DFT results

Compound; Space group; Functional; Result; measured
chalcopyrite CuGaSe2; I-42d, no. 122; DFT (LDA); "cell length a 5.508 Å; cell parameter along the c axis 10.959 Å"; a = 5.618 Å
ZrGeTe4; Cmc21; DFT-r2SCAN; "cell length a 4.029 Å; lattice constant b 16.794 Å; cell parameter along the c axis 11.154 Å"; a = 3.979, b = 15.93, c = 10.996 Å (150 K, diffraction, on the paper's own axes)